At the vdW-DF3-opt2 level, K2Cd(CN)4 (Fd-3m) shows a cell volume per atom of 23.7 Å^3/atom. Experimentally, K2Cd(CN)4 (Fd-3m) has a volume of 24.06 Å³/atom (diffraction).
According to r2SCAN, ReO3-type ScF3 has a cell volume per atom of 16.4 Å^3/atom. In experiments on it, the volume is 16.15 Å³/atom (300 K, diffraction).
At the B3LYP level, PtPb (P63/mmc) shows a cell volume per atom of 23.8 Å^3/atom. As measured, PtPb (P63/mmc) has a volume of 21.49 Å³/atom (diffraction).
At the r²SCAN, at 300 K with vibrations level, ZnAl2O4 spinel (Fd-3m) shows a cell volume per atom of 9.5 Å^3/atom. When ZnAl2O4 (Fd-3m) is measured, the volume is 9.44 Å³/atom (diffraction).
According to PBEsol, BaSO4 (No. 62) has a cell volume per atom of 14.3 Å^3/atom. In the lab, it shows a volume of 14.44 Å³/atom (diffraction).
According to revPBE, Sn2ZnSr2OS6 (No. 113) has a cell volume per atom of 26.5 Å^3/atom.
According to PET-OMATPES (a learned potential that was trained on r²SCAN), at its own relaxed structure and not DFT's, rocksalt RbI (No. 225) has a cell volume per atom of 50.8 Å^3/atom. Experiment gives it a volume of 49.21 Å³/atom (diffraction).
According to r²SCAN0, t-Na3PS4 has a cell volume per atom of 21.2 Å^3/atom. As measured, it has a volume of 21.44 Å³/atom (300 K, diffraction).